Calculated properties

[rev-vdW-DF2] W4SSe7 (space group P3m1, trigonal), +1.6% biaxial strain in the (0001) plane: volume = 21 Å³ per atom
[GGA-PBEsol] TaCoAl2 (space group Fmmm), +1.6% uniaxial strain along [010], other dimensions held: net moment = 0.0 μB per atom
[AM05] cadmium metastannate (CdSnO3) (space group C2/m, monoclinic), -2% biaxial strain in the (010) plane: theoretical band gap = 0.3 eV [expt.: unstrained CdSnO3 (Pnma): optical gap 3.0 eV (at an unstated temperature)]
[PET-OMat-S (machine-learned potential)] dinickel silicide (Ni2Si) (space group Pnma, orthorhombic), +1% uniaxial strain along [100]: volume = 11 Å³ per atom [expt.: unstrained Ni2Si (Pnma): volume 10.92 Å³/atom (diffraction)]
[GGA-PBEsol] PtCu2Al (space group C2/m, monoclinic), +2% uniaxial strain along [100]: theoretical band gap = 0.0 eV
[DFT-LDA] MgO (space group P42/mnm), on the lattice of ZnO: theoretical band gap = 3.6 eV [expt.: unstrained MgO (phase not stated): band gap 7.8 eV (bulk value, approximate)]
[EAM (force field)] TiTaMo4 (space group Amm2): volume = 16 Å³ per atom
[GGA-PBEsol] Cu2PI (space group R-3m, rhombohedral), on the lattice of Mn2PI: density of states within about 0.2 eV of the Fermi level = 0.528 states/eV per atom, mean Fermi velocity = 6.591 10⁵ m/s
[GGA-PBEsol] NbMoN2 (space group P-3m1, trigonal): lattice constant a = 2.867 Å, lattice constant c = 5.721 Å, density = 8.844 g/cm³, mean distance to the nearest neighbour = 2.178 Å, shortest distance from Nb to its first shell of neighbours = 2.206 Å, longest distance from Nb to its first shell of neighbours = 2.206 Å
[GGA-PBEsol] TaNb2N3 (space group Amm2, orthorhombic), +1.5% uniaxial strain along [100]: lattice constant a = 2.905 Å, lattice constant b = 2.924 Å, lattice constant c = 15.19 Å, density = 10.52 g/cm³, mean distance to the nearest neighbour = 2.220 Å, shortest distance from N to its first shell of neighbours = 2.211 Å
[r²SCAN] SrSnO2 (space group R3m, rhombohedral): volume = 19 Å³ per atom
[DFT-LDA] Ge2SSe (space group Pmn21, orthorhombic), -0.5% biaxial strain in the (010) plane: mean electron mass = 0.28 electron masses
[GGA-PBE] HfSnO4 (space group P21/c, monoclinic) (remark: doubtful: it includes the strain energy of another functional's geometry): energy relative to the P-4m2 structure = -53.05 meV/atom
[GGA-PBEsol] Li4NbCu3O8 (space group C2/m, monoclinic), +1.5% biaxial strain in the (001) plane: volume = 10 Å³ per atom
[GGA-PBE] SrPbZrTiO6 (space group Pm, monoclinic): theoretical band gap = 2.7 eV
[DFT-LDA] hexagonal tripotassium antimonide: theoretical smallest direct gap = 0.505 eV [expt.: band gap 1.1 eV (hexagonal, n-type photocathode)]
[SevenNet-l3i5 (machine-learned potential)] LuMn4Al8 (space group I4/mmm, tetragonal), at 4 GPa: volume = 14 Å³ per atom
[GGA-PBEsol] Hf2CoPd2Si4 (space group Imm2): energy of formation = -0.4 eV per atom
[PW91] KLaHf2O6 (space group Amm2), started as Amm2: mean electron mass = 0.79 electron masses
[PET-OMat-S (machine-learned potential)] GaAl5P5As (space group Cm, monoclinic): energy of formation = -0.6 eV per atom
[GGA-PBE] SnSi4C5 (space group I-4m2, tetragonal): energy of formation = 0.0 eV per atom
[GGA-PBE] rutile niobium(IV) oxide (space group P42/mnm, tetragonal): lattice constant a = 4.949 Å, lattice constant c = 2.915 Å, density = 5.810 g/cm³, mean distance to the nearest neighbour = 2.027 Å [expt.: a = 4.84 Å (rutile), density 5.9 g/cm³ (rutile type)]
[GGA-PBEsol] ScInGa2O6 (space group R3, rhombohedral): volume = 11 Å³ per atom
[rev-vdW-DF2] h-boron nitride (space group P63/mmc, hexagonal): mean electron mass = 0.52 electron masses